Simulation summary

We ran EAM (force field) on NiAg3 (space group Pm-3m) and found that its volume is 15.9 Å³/atom.
We ran DFT-PBEsol on In2Al8P5Sb4As (space group Cm) and found that its electron effective mass is 0.36 m_e.
When In2GaP3 (010) (space group Imm2) (film thickness 6.1 Å) is calculated with PET-OMAD-S (machine-learned potential), the surface energy is 0.79 J/m2.
We ran revTPSS on Li4Sr3PbN4 (space group I-42m) (remark: doubtful: it includes the strain energy of another functional's geometry) and found that its energy of mixing from LiSrN and LiPbN in the P42/mmc structure is -14.11 meV/atom.
We ran DFT-PBE on FeNi3B4 (space group Pm) (remark: doubtful: it includes the strain energy of another functional's geometry) and found that its formation energy is -0.31 eV/atom.
We ran revTPSS on TaWTi6C8 (space group P2/m) (remark: doubtful: it includes the strain energy of another functional's geometry) and found that its formation energy is -0.87 eV/atom.
When a neutral missing Pt atom (VPt) (5-fold site) in YPt2Si2 (space group P4/nmm) (30 atoms per supercell, pure elements as reference) is calculated with SevenNet-0 (machine-learned potential), the formation energy is 2.45 eV.
In the lab, Ru (P63/mmc) shows a volume of 13.55 Å³/atom (diffraction). We ran DFT-r2SCAN on hcp Ru (space group P63/mmc) and found that its volume is 13.5 Å³/atom.
Measurements on MgZn2O3 (alloy, P63mc) find a band gap of 3.99 eV (film, optical transmission). We ran WC on MgZn2O3 (space group P3m1) and found that its computed widest gap near the Fermi level is 1.321 eV and its computed gap between filled and empty levels is 1.321 eV.
We ran DFT-PBEsol on β-MoB (001) (film thickness 10.7 Å) and found that its density of states within about 0.2 eV of the Fermi level is 0.610 states/eV per atom.
We ran vdW-DF-cx on a two-dimensional crystal of SnSi3H (outermost H replaced by Cl) and found that its electron affinity is 5.16 eV.
When a neutral missing S atom (VS) in TaMoS2Te2 (space group P-6m2) (24 atoms per supercell, pure elements as reference) is calculated with PBE+D3(BJ), the formation energy is 3.40 eV.
We ran vdW-DF-C09 on a neutral missing Se atom (VSe) in TlAlSSe (space group R3m) (28 atoms per supercell, pure elements as reference) (remark: doubtful: it includes the strain energy of another functional's geometry) and found that its formation energy is 2.34 eV.
We ran SevenNet-0+D3(BJ) (machine-learned potential) on a two-dimensional crystal of MoSSe (space group C2/m) (1 monolayer) and found that its cleavage energy is 0.48 J/m2.
When a neutral missing Si atom (VSi) (next to 5 Si, 1 Ta and 4 W) in TaW3Si8 (space group Pmmm) (24 atoms per supercell, pure elements as reference) is calculated with DFT (LDA) (remark: doubtful: it includes the strain energy of another functional's geometry), the formation energy is 3.25 eV.
When a thin film exposing the (001) face of Cd (approx. thickness 11 Å, Mn instead of the outermost Cd) is calculated with optB86b-vdW, the density of states within about 0.2 eV of the Fermi level is 0.821 states/eV per atom, the spin polarisation near the Fermi level is -66.00 % and the largest spin moment on one atom is 3.883 μB.
When a neutral native In interstitial (In_i) in InGaPSb (space group R3m) (28 atoms per supercell, pure elements as reference) is calculated with DFT-PBEsol, the formation energy is 0.93 eV.
We ran DFT-PBEsol on the (110) surface of NaPb (space group P4/mmm) (7.1 Å film) and found that its mean distance to the nearest neighbour is 3.290 Å, its distance between the film's outermost nuclei is 5.376 Å and its shortest distance between two atoms is 3.210 Å.
We ran DFT-PBEsol on Hf2TiN3 (001) (space group Immm) (film thickness 9.4 Å) and found that its mean distance to the nearest neighbour is 2.131 Å, its distance between the film's outermost nuclei is 7.638 Å and its shortest distance between two atoms is 2.054 Å.
When a two-dimensional crystal of 3R-MoSe2 (4-layer) is calculated with PBE+D3(BJ) (remark: doubtful), the ionization potential is 4.98 eV.
When Mn3FeTe4 (space group P-3m1) is calculated with SevenNet-0 (machine-learned potential), the lowest optical phonon at the zone centre (negative if imaginary) is 53.30 cm⁻¹.
We ran DFT-PBE on BaSrAl8 (space group C2/m) and found that its mean distance from Al to its 4 nearest neighbours is 2.702 Å.
When the (010) surface of W2MoGeSi5 (space group Cm) (9.1 Å film) is calculated with DFT-PBEsol, the surface energy is 2.39 J/m2.
When a two-dimensional crystal of MgSn3O4 is calculated with SCAN (remark: doubtful), the electron affinity is 2.75 eV.
When LiSr3IrO6 (space group R-3c) is calculated with DFT-PBEsol, the volume is 13.3 Å³/atom.
When Ag3Pd (space group Pm-3m) is calculated with PET-OMat-S (machine-learned potential), the volume is 17.1 Å³/atom.
When L12 Pd3Fe (111) (film thickness 6.7 Å) is calculated with LDA (VWN), the magnetic moment is 1.03 μB/atom.
We ran MACE-MPA-0 (machine-learned potential) on a neutral native Mo interstitial (Mo_i) in Mo2N (space group P63/mmc) (24-site supercell, μ_Mo at the Mo-rich limit) and found that its formation energy is 9.44 eV.
When a two-dimensional crystal of monoclinic GeAs (2-layer) is calculated with r2SCAN+D3(BJ), the hole mass (harmonic mean over directions) is 0.667 m_e.
We ran DFT-PBEsol on a neutral missing Al atom (VAl) (site 4 of 4) in GaAl7As8 (space group C2/m) (32 atoms per supercell, pure elements as reference) and found that its formation energy is 1.80 eV.
We ran DFT-PBE on a (110) film of AlSb (about 9 Å thick, with P for the outermost Sb) and found that its computed band gap is 0.77 eV.
We ran DFT-HSE06 on a sheet of SnSSe (space group Pmn21) (2 layers) and found that its electron affinity is 5.14 eV.